DFT results

[PBEsol] Si3GeC6 (Cm), -2.4% axial strain in the [100] direction: onset of the high-absorption region (α ≥ 10/μm) = 3.342 eV, spectral reflectance at 589 nm = 26.30 %, n(589 nm) = 3.105, optical constant k at λ = 589 nm = 0.030, n(193 nm) = 3.589, optical constant k at λ = 193 nm = 2.043
[mTASK] chalcopyrite CdSnAs2 (I-42d), biaxial ε_∥ = -0.75%, (110) plane: onset of the high-absorption region (α ≥ 10/μm) = 1.877 eV, spectral reflectance at 589 nm = 35.24 %, n(589 nm) = 3.743, optical constant k at λ = 589 nm = 0.790, n(193 nm) = 1.766, optical constant k at λ = 193 nm = 2.256; vs measured: unstrained CdSnAs2 (I-42d): refractive index 3.7 (experimental value quoted from a compilation)
[r2SCAN] Ga4TiO8 (C2/m): onset of the high-absorption region (α ≥ 10/μm) = 4.025 eV, spectral reflectance at 589 nm = 12.53 %, n(589 nm) = 2.095, optical constant k at λ = 589 nm = 0.000, n(193 nm) = 2.012, optical constant k at λ = 193 nm = 0.620
[r²SCAN+rVV10] BaSnO2 (Pmmn): onset of the high-absorption region (α ≥ 10/μm) = 1.614 eV, spectral reflectance at 589 nm = 10.13 %, n(589 nm) = 1.858, optical constant k at λ = 589 nm = 0.318, n(193 nm) = 1.969, optical constant k at λ = 193 nm = 1.023
[HSE06] Na2SnSeTe (P21/m) (remark: doubtful): onset of the high-absorption region (α ≥ 10/μm) = 1.750 eV, spectral reflectance at 589 nm = 34.73 %
[HSE06] Bi2TeO6 (Cmce), at p = 9 GPa: onset of the high-absorption region (α ≥ 10/μm) = 4.317 eV, spectral reflectance at 589 nm = 15.28 %, n(589 nm) = 2.284, optical constant k at λ = 589 nm = 0.000, n(193 nm) = 3.157, optical constant k at λ = 193 nm = 0.893
[HSE06] Pb3MoO6 (C2/m), -3% biaxial strain in the (001) plane, other dimensions held: onset of the high-absorption region (α ≥ 10/μm) = 2.949 eV, spectral reflectance at 589 nm = 22.78 %, n(589 nm) = 2.826, optical constant k at λ = 589 nm = 0.006, n(193 nm) = 2.049, optical constant k at λ = 193 nm = 1.341
[DD-PBE0] Al4As3Sb (I-42m): onset of the high-absorption region (α ≥ 10/μm) = 2.951 eV, spectral reflectance at 589 nm = 28.82 %, n(589 nm) = 3.318, optical constant k at λ = 589 nm = 0.041, n(193 nm) = 1.304, optical constant k at λ = 193 nm = 2.708
[evGW@r²SCAN] pyrite-type GeN2, -2% axial strain in the [111] direction: onset of the high-absorption region (α ≥ 10/μm) = 5.467 eV, spectral reflectance at 589 nm = 16.98 %, n(589 nm) = 2.401, optical constant k at λ = 589 nm = 0.000, n(193 nm) = 2.929, optical constant k at λ = 193 nm = 0.385
[mBJ] SnCdSSe (P2/m): onset of the high-absorption region (α ≥ 10/μm) = 1.782 eV, spectral reflectance at 589 nm = 44.93 %, n(589 nm) = 4.564, n(193 nm) = 1.167, optical constant k at λ = 193 nm = 1.850
[HSE06] BaZrF6 (Fm-3m), biaxial ε_∥ = -0.75%, (110) plane: onset of the high-absorption region (α ≥ 10/μm) = 9.719 eV, spectral reflectance at 589 nm = 2.108 %, n(589 nm) = 1.340, optical constant k at λ = 589 nm = 0.000, n(193 nm) = 1.413, optical constant k at λ = 193 nm = 0.000
[PBEsol] Sc2VAsO8 (Amm2), biaxial ε_∥ = +0.75%, (001) plane: onset of the high-absorption region (α ≥ 10/μm) = 3.702 eV, spectral reflectance at 589 nm = 14.88 %, n(589 nm) = 2.256, optical constant k at λ = 589 nm = 0.000, n(193 nm) = 2.100, optical constant k at λ = 193 nm = 1.211
[B3LYP] InAl2GaAs2Bi2 (Cm), same cell size and shape as InAl2GaAs2Sb2: onset of the high-absorption region (α ≥ 10/μm) = 2.242 eV, spectral reflectance at 589 nm = 35.22 %, n(589 nm) = 3.881, optical constant k at λ = 589 nm = 0.375, n(193 nm) = 1.328, optical constant k at λ = 193 nm = 2.729
[r2SCAN] NaGaTe2 (P-4m2), same cell size and shape as AgGaTe2: onset of the high-absorption region (α ≥ 10/μm) = 2.785 eV, spectral reflectance at 589 nm = 23.53 %, n(589 nm) = 2.845, optical constant k at λ = 589 nm = 0.311, n(193 nm) = 1.991, optical constant k at λ = 193 nm = 2.180
[evGW0@r²SCAN] Au2HgSiS3Se (Cm): onset of the high-absorption region (α ≥ 10/μm) = 2.966 eV, spectral reflectance at 589 nm = 24.28 %, n(589 nm) = 2.942, optical constant k at λ = 589 nm = 0.044, n(193 nm) = 2.035, optical constant k at λ = 193 nm = 1.639
[RS-DDH] LaYbH2O4 (Pm): onset of the high-absorption region (α ≥ 10/μm) = 7.166 eV, spectral reflectance at 589 nm = 8.361 %, n(589 nm) = 1.813, optical constant k at λ = 589 nm = 0.000, n(193 nm) = 2.122, optical constant k at λ = 193 nm = 0.007